Simulation summary

r2SCAN predicts that rhombohedral PdIn (R-3m, no. 166) has a volume per atom of 18.2 Å³ per atom. HISS+SOC gives trigonal Ba2BO3Cl (P-3m1, no. 164) a volume per atom of 19.8 Å³ per atom. PBEsol gives rhombohedral BaCu2Ga (R-3m, no. 166) a ρ_ab (phonon-limited, 300 K) of 17.05 micro-ohm cm, a phonon contribution to the c-axis resistivity at 300 K of 103.3 micro-ohm cm, a λ_ep of 0.532 and a mean free path of electrons at 300 K of 5.933 nm. LDA gives α-FeSi2 (uniaxial strain ε = +1% along [001]) a volume per atom of 12.0 Å³ per atom. In experiments on unstrained FeSi2 (P4/mmm), the volume is 12.47 Å³/atom (diffraction). RPA@r²SCAN gives rhombohedral V2AlC (R3m, no. 160) a formation energy per atom of -0.52 eV atom⁻¹. Experiment gives V2AlC (P63/mmc) a formation enthalpy of -188 kJ/mol, or -0.488 eV per atom (give or take 0.037, at 298 K, from a reaction's equilibrium temperature). PBEsol predicts that cubic KTaO3 (uniaxial strain ε = +1% along [111]) has a min. optical phonon freq. at Γ (imag. as negative) of 25.47 cm-1. r2SCAN predicts that tetragonal AcZn2VN4 (I-42m, no. 121) (uniaxial strain ε = +1% along [001]) has a min. optical phonon freq. at Γ (imag. as negative) of 133.6 cm-1, an ε_∞ (isotropic average) of 8.075 and a static refractive index n(0) averaged over directions of 2.842. PBEsol predicts that Al4P2AsSb (R3m) (-1.5% biaxial strain in the (0001) plane) has a computed band gap of 0.00 eV.